Crystal; Space group; Theory; V/N [Å3/atom]; expt.
C₃₆H₃₀Cl₄O₂P₂Ti; P1̄; r2SCAN+rVV10; 11; -
Nb₂Cr₃Fe; R3̄m; r²SCAN; 14; -
Na₄GaRh₃S₈; R3̄m; r²SCAN; 18; -
Sc₄C₂As; Cmcm; r²SCAN; 16; -
Rb4Mn3F10; I4/mmm; r2SCAN+U; 16; -
Na4CoBr6; Cc; r2SCAN+U+rVV10; 30; -
SrTi2Sb2O; P4/mmm; r²SCAN; 22; -
KTlFeCl5; C2/c; r2SCAN+U+rVV10; 29; -
Sc₇Zr₂; P3̄1m; r²SCAN; 24; -
C12H11NO4; P-1; r2SCAN+rVV10; 9; -
Cu4Ti7S16; R3m; r²SCAN; 18; -
K₃PO₄·7H₂O; P2₁; r²SCAN; 10; volume 10.09 Å³/atom (100 K, diffraction)